Calculated properties

When Ba4TeSI2 (P2/m) is calculated with GGA-PBEsol, the DOS within ~0.2 eV of EF is 0.463 states/eV per atom, the isotropic shear modulus μ (Hill approximation) is 15.66 GPa, the Hill Young's modulus EH is 40.29 GPa, the isotropic Poisson ratio (VRH) is 0.286, the aggregate compressional wave velocity VP is 3.167 km s⁻¹ and the vt (polycrystal) is 1.733 km s⁻¹.
When monoclinic MgAgInSe3 (Cm) is calculated with HSE, the ΔHf is -0.82 eV per atom.
We ran r²SCAN on tetragonal MgFeO2 (P4/mmm) (remark: doubtful: the run may have ended in a false, metastable or unconverged electronic or spin state) and found that its ΔHf is -2.04 eV per atom.
We ran r²SCAN on rhombohedral NiMoO3 (R-3) (+2% biaxial strain in the (0001) plane) and found that its DOS within ~0.2 eV of EF is 0.381 states/eV per atom, its spin polarization P close to the Fermi level is 50.92 %, its highest spin magnetic moment among all atomic sites is 1.501 μB, its strain energy is 7.444 meV/atom and its mean in-plane normal stress in the tension-positive convention is 5.415 GPa.
When tetragonal Hf2ZrRh (P4/mmm) is calculated with GGA-PBEsol (remark: doubtful), the avg. Fermi velocity vF is 3.151 10⁵ m/s.
When BaGaPO (P3m1) is calculated with GGA-PBEsol, the bulk modulus B0 is 66 GPa.
We ran GGA-PBEsol on trigonal Ga3AlN2Sb2 (P3m1) (remark: doubtful: it relaxed to a cell whose proportions differ from the given one's by over 8%) and found that its DOS within ~0.2 eV of EF is 0.372 states/eV per atom.
We ran HSE on monoclinic MgMoO4 (C2/c) and found that its average volume per atom is 11.5 Å³ per atom. Experiment gives MgMoO4 (C2/m) a volume of 13.23 Å³/atom (293 K, diffraction).
We ran LDA on cubic Li4HF3 (Pm-3m) and found that its elastic constant C44 is 66.28 GPa, its isotropic Poisson ratio (VRH) is 0.184, its aggregate compressional wave velocity VP is 8.275 km s⁻¹, its vt (polycrystal) is 5.151 km s⁻¹ and its Debye temperature from elastic constants is 858.0 K.
When rhombohedral Nb4Ru (R-3m) is calculated with HISS, the elastic constant C33 is 254.1 GPa, the elastic constant C44 is 103.2 GPa, the max. Γ phonon freq. (computed cell) is 263.9 cm⁻¹, the isotropic Poisson ratio (VRH) is 0.351, the aggregate compressional wave velocity VP is 5.861 km s⁻¹ and the vt (polycrystal) is 2.810 km s⁻¹.
We ran r²SCAN on tetragonal In4AuCu (I422) and found that its lowest q = 0 optical phonon frequency ν_opt (minus sign if imaginary) is 53.23 cm⁻¹.
We ran HSE on cubic K3VSe4 (I-43m) (on the lattice of Tl3VSe4) and found that its calculated band gap is 1.99 eV.
When HfPt6Ga (P4/mmm) is calculated with GGA-PBEsol, the calculated band gap is 0.00 eV.
We ran PET-OMAD-S+D3(BJ) (machine-learned potential) on trigonal HfSn2S3Se3 (P3m1) and found that its isotropic shear modulus μ (Hill approximation) is 27.12 GPa, its Hill Young's modulus EH is 67.65 GPa, its elastic constant C11 is 126.4 GPa, its elastic constant C12 is 34.94 GPa, its elastic constant C13 is 19.72 GPa and its elastic constant C33 is 48.51 GPa.
We ran HISS on orthorhombic Sc3AlN4 (Amm2) and found that its max. Γ phonon freq. (computed cell) is 760.4 cm⁻¹.
When rhombohedral ZnInAsTe (R3m) is calculated with GGA-PBEsol, the average volume per atom is 28.1 Å³ per atom.